{"formula": "BiO₅₆P₇Pb₂₁V₆", "sg": "R3", "xc": "r²SCAN+rVV10", "net magnetization [μ_B/atom]": 0.00}
{"formula": "Br₃Re", "sg": "R3̄m", "xc": "r²SCAN+rVV10", "atomic volume [Å³ per atom]": 29.8}
{"formula": "C₂Gd₂O₇", "sg": "P321", "xc": "DFT-HSE06", "formation enthalpy [eV/atom]": -2.41}
{"formula": "TmAlO3", "sg": "Pnma", "xc": "DFT-HSE06", "theoretical density [g cm⁻³]": 8.19, "E_hull (compound itself excluded from the hull) [meV per atom]": 8}
{"formula": "Cs8Zn8Mo12O47(O2)", "sg": "P1", "xc": "DFT-r2SCAN", "G [GPa]": 25, "E [GPa]": 63}
{"formula": "Na2Cr2O7", "sg": "P-1", "xc": "DFT-r2SCAN", "net magnetization [μ_B/atom]": 0.00}
{"formula": "ordered Mg₁.₅Cd₀.₅RhCuSb₂(001) slab", "sg": "P4̄m2", "xc": "DFT-r2SCAN", "molecular H₂ adsorption energy (DFT, r2SCAN) [eV]": -0.14}
{"formula": "Ag₃F₂", "sg": "P6₃/mmc", "xc": "DFT-r2SCAN", "atomic volume [Å³ per atom]": 14.5}
{"formula": "AlO₃Rb₃", "sg": "P2₁/c", "case": "fluorine replacing oxygen (F_O)", "xc": "a hydrogen-like model (on r²SCAN's band mass)", "remark": "a hydrogen-like estimate", "min(ET − EV, EC − ET) for the deepest defect level in HSE06 [eV]": 0.08, "impurity donor depth below the bottom of the conduction band with the HSE06 hybrid functional [eV]": 0.08}
{"formula": "Cs₅F₃₆Ta₅TlV", "sg": "P1̄", "xc": "DFT-r2SCAN", "formation enthalpy [eV/atom]": -3.41}
{"formula": "BaGeRu₂Sc₃", "sg": "P4/nmm", "xc": "DFT-r2SCAN", "net magnetization [μ_B/atom]": 0.00}
{"formula": "BeCo₃Si₂", "sg": "Cmmm", "xc": "DFT-r2SCAN", "B0 [GPa]": 236}
{"formula": "CrO₄Ta", "sg": "I4₁md", "xc": "r²SCAN+U", "largest local moment [μ_B]": 2.44, "μ_0M_s [T]": 0.00, "magnetic energy difference ΔE = E_other − EFM (lowest-energy other order) [meV per magnetic atom]": -1}
{"formula": "HfN₃V₂", "sg": "Immm", "xc": "DFT-r2SCAN", "formation enthalpy [eV/atom]": -1.50}
{"formula": "Ba₃NiO₉Ru₂", "sg": "P6₃/mmc", "xc": "DFT-r2SCAN", "B0 [GPa]": 122}
{"formula": "TiO2", "sg": "Pbcn", "xc": "DFT-HSE06", "computed direct band gap [eV]": 3.60, "experiment": "TiO2 (anatase, I41/amd): smallest direct gap 3.98 eV (experiment quoted from earlier work)"}